| Formula | Symmetry | System | measured | Theory | Remark | Result |
|---|---|---|---|---|---|---|
| AlBP2 | P-4m2 | - | - | PET-OMAD-S (machine-learned potential) | - | cell volume per atom 16 Å³/atom |
| rhombohedral Sb | - | biaxially strained by +2% in the (0001) plane, cell otherwise fixed | - | DFT-PBE | doubtful | D(E) averaged from about 0.2 eV below to about 0.2 eV above EF 0.053 states/eV per atom |
| Pb2SnS3 (lead tin sulfide) | P-3m1 | - | - | DFT-PBEsol | - | elastic modulus C44 51.60 GPa; νH 0.266; longitudinal sound velocity vl (polycrystalline) 3.870 km/s; vt (polycrystal) 2.187 km/s; Debye temperature derived from elastic moduli 247.5 K |
| BN | P-6m2 | (0001) plane strained biaxially by +1.5% | BN (cubic, F-43m): hole mobility = 500 cm²/(V s) (300 K, p-type, acceptor concentration 5e18 cm-3); BN (zincblende, F-43m): electron mobility = 200 cm²/(V s) (n-type, highest achieved, donor density 6e16 cm-3) | PBEsol on HSE06 bands+SOC | - | directionally averaged electron mobility at 300 K 31.30 cm² V⁻¹ s⁻¹; mean μe in the strained plane at 300 K 44.91 cm² V⁻¹ s⁻¹; μn (300 K, normal to strain plane) 4.095 cm² V⁻¹ s⁻¹; directionally averaged hole mobility at 300 K 69.72 cm² V⁻¹ s⁻¹; average hole mobility in the strained plane at 300 K 100.7 cm² V⁻¹ s⁻¹; mobility of holes along the normal to the strained plane at T = 300 K 7.861 cm² V⁻¹ s⁻¹ |
| InGa2AlP4 (indium gallium aluminum phosphide) | I-42m | - | - | PET-OMAD-S (machine-learned potential) | - | elastic modulus C44 50.13 GPa; νH 0.284; Vickers hardness HV from an empirical formula 5.780 GPa; longitudinal sound velocity vl (polycrystalline) 5.683 km/s; vt (polycrystal) 3.123 km/s; Debye temperature derived from elastic moduli 373.1 K |
| A15 Nb3Sn | - | - | NbSn0.3333 (alloy, Pm-3n): formation enthalpy = -21.59 kJ/mol (298 K, Knudsen effusion mass spectrometry at high temperature) | DFT-r2SCAN | - | E_f -0.2 eV per atom |
| rhombohedral BaTiO3 | R3m | +3% uniaxial strain along [0001] | unstrained BaTiO3 (R3m): volume = 12.84 Å³/atom (diffraction) | DFT-PBEsol | - | cell volume per atom 13 Å³/atom |
| alpha-Sn | Fd-3m | (110) plane strained biaxially by +2.25% | - | MS2 | - | D(E) averaged from about 0.2 eV below to about 0.2 eV above EF 0.066 states/eV per atom |